DFT results

cubic tantalum carbide by hybrid DFT (HSE06) -> mean atomic volume 11.0 Å³/atom; vs measured: volume = 11.04 Å³/atom (diffraction)
BiAsSeTe₂ in R3̄m, #166 by DFT-LDA -> mean atomic volume 28.2 Å³/atom
CaLaNiCu in Amm2, #38 by hybrid DFT (HSE06) -> mean atomic volume 23.8 Å³/atom
Mg₂CdZnSe₄ in Cm, #8 by vdW-DF3-opt1 -> mean atomic volume 25.8 Å³/atom